DFT results

We ran r2SCAN on MnNi2Pd2Cu3 [P4mm] and found that its N(E) within ~0.2 eV of EF is 0.690 states/eV per atom, its spin polarization near EF is -34.99 % and its maximum site-projected spin moment is 3.709 μB. When ScZr4Tl5 [P4/mmm] is calculated with PBEsol (remark: doubtful), the N(E) within ~0.2 eV of EF is 0.761 states/eV per atom. We ran r2SCAN on HfTi2Ga4 [Immm] (at a pressure of 8 GPa) and found that its N(E) within ~0.2 eV of EF is 0.406 states/eV per atom. When SrLuFe2O5 [P4/mmm] is calculated with HSE06, the N(E) within ~0.2 eV of EF is 0.017 states/eV per atom and the maximum site-projected spin moment is 3.912 μB. We ran r2SCAN on Co6PdRu [Pmm2] and found that its N(E) within ~0.2 eV of EF is 0.863 states/eV per atom, its spin polarization near EF is -52.64 % and its maximum site-projected spin moment is 1.965 μB. We ran r2SCAN on Nb6MoPd [Cmmm] and found that its N(E) within ~0.2 eV of EF is 0.734 states/eV per atom. We ran rVV10 on Hf2Nb3N4 [P-3m1] and found that its N(E) within ~0.2 eV of EF is 0.334 states/eV per atom. When CaMgFeGa2 [P4/mmm] is calculated with r2SCAN (remark: not the ground state; doubtful), the N(E) within ~0.2 eV of EF is 0.366 states/eV per atom. We ran WC on Nb8Re [I4/mmm] and found that its N(E) within ~0.2 eV of EF is 1.136 states/eV per atom. We ran PBEsol on BaAgGa2 [Cmcm] and found that its N(E) within ~0.2 eV of EF is 0.463 states/eV per atom. When C2GeSi [R3m] is calculated with BEEF-vdW, the N(E) within ~0.2 eV of EF is 0.212 states/eV per atom. When PbFe2Cl6 [P-31m] (at the lattice parameters of PbMn2Cl6) is calculated with TASK, the N(E) within ~0.2 eV of EF is 1.104 states/eV per atom, the spin polarization near EF is -100 % and the maximum site-projected spin moment is 3.713 μB. When Fe3Pt4In [Pmmm] is calculated with r2SCAN, the N(E) within ~0.2 eV of EF is 0.527 states/eV per atom, the spin polarization near EF is -55.17 %, the maximum site-projected spin moment is 3.346 μB and the mL (most magnetic element) is 0.064 μB. When FeCo4Ni2Pd [Pm] is calculated with MGGAC, the N(E) within ~0.2 eV of EF is 0.727 states/eV per atom, the spin polarization near EF is -60.75 % and the maximum site-projected spin moment is 3.085 μB. When TiNiCu4Al2 [Pmmm] (ε_biax = -2% in the (010) plane) is calculated with PBEsol, the N(E) within ~0.2 eV of EF is 0.616 states/eV per atom, the strain energy Es is 6.811 meV/atom and the average in-plane stress (tensile positive) is -4.285 GPa. When Ru2CoAl3 [P4/mmm] is calculated with PBEsol, the N(E) within ~0.2 eV of EF is 0.675 states/eV per atom, the modulus of rigidity (Hill average) is 113.9 GPa, the E_Hill is 289.1 GPa, the elastic constant C11 is 319.0 GPa, the elastic constant C12 is 148.7 GPa and the elastic constant C13 is 150.8 GPa. When Sc2MnCo3 [P-3m1] (on the lattice of Sc2MnRh3) is calculated with mBEEF, the N(E) within ~0.2 eV of EF is 0.800 states/eV per atom, the spin polarization near EF is -48.90 % and the maximum site-projected spin moment is 3.665 μB. When Al3Cu7 [Cm] is calculated with BEEF-vdW, the N(E) within ~0.2 eV of EF is 0.218 states/eV per atom. When Sr2Zn4GeSi3 [P-4m2] is calculated with PBEsol, the N(E) within ~0.2 eV of EF is 0.188 states/eV per atom. When Rh5Cu [P-3m1] is calculated with optPBE-vdW, the N(E) within ~0.2 eV of EF is 1.298 states/eV per atom. We ran PBEsol on TaRh2 [Cmmm] and found that its N(E) within ~0.2 eV of EF is 0.508 states/eV per atom. When Ru3Pt2Ni [P3m1] is calculated with r2SCAN, the N(E) within ~0.2 eV of EF is 1.207 states/eV per atom. When MgAl2N [P63/mmc] is calculated with AM05 (remark: doubtful), the N(E) within ~0.2 eV of EF is 0.234 states/eV per atom. We ran HSEsol on BaPt2B2 [I4/mmm] and found that its N(E) within ~0.2 eV of EF is 0.195 states/eV per atom. We ran GAM on ReF6 [R-3] and found that its N(E) within ~0.2 eV of EF is 1.025 states/eV per atom, its spin polarization near EF is 100 % and its maximum site-projected spin moment is 0.794 μB. We ran HSE06+D3(BJ) on HfTaSTe3 [P3m1] and found that its N(E) within ~0.2 eV of EF is 0.461 states/eV per atom. Experiment gives unstrained TiAu (orthorhombic Pmma) an ordered moment of 0.15 μB (for Ti, neutron diffraction). When B19 TiAu [Pmma] (+1.5% uniaxial strain along [010]) is calculated with MS2, the N(E) within ~0.2 eV of EF is 0.804 states/eV per atom, the Fermi velocity averaged over the Fermi surface is 3.419 10⁵ m/s, the spin polarization near EF is 7.33 % and the maximum site-projected spin moment is 0.905 μB. When Ir3Te4 [R-3m] is calculated with rev-vdW-DF2, the N(E) within ~0.2 eV of EF is 0.892 states/eV per atom. When CaLa2Zn6 [P6/mmm] (+1.5% uniaxial strain along [0001]) is calculated with HSE06, the N(E) within ~0.2 eV of EF is 0.559 states/eV per atom. We ran WC on Co3Ru [P-6m2] and found that its N(E) within ~0.2 eV of EF is 0.999 states/eV per atom, its Fermi velocity averaged over the Fermi surface is 3.460 10⁵ m/s, its spin polarization near EF is -19.77 % and its maximum site-projected spin moment is 1.600 μB. We ran PBEsol on Hf3AuN [Pm-3m] (ε_biax = +2% in the (110) plane) and found that its N(E) within ~0.2 eV of EF is 0.559 states/eV per atom, its strain energy Es is 12.13 meV/atom and its average in-plane stress (tensile positive) is 5.924 GPa. When NbNiSi3 [Cmmm] (+1.6% uniaxial strain along [001], other dimensions held) is calculated with HISS, the N(E) within ~0.2 eV of EF is 0.382 states/eV per atom, the strain energy Es is 3.160 meV/atom and the uniaxial stress (tension positive) is 4.551 GPa.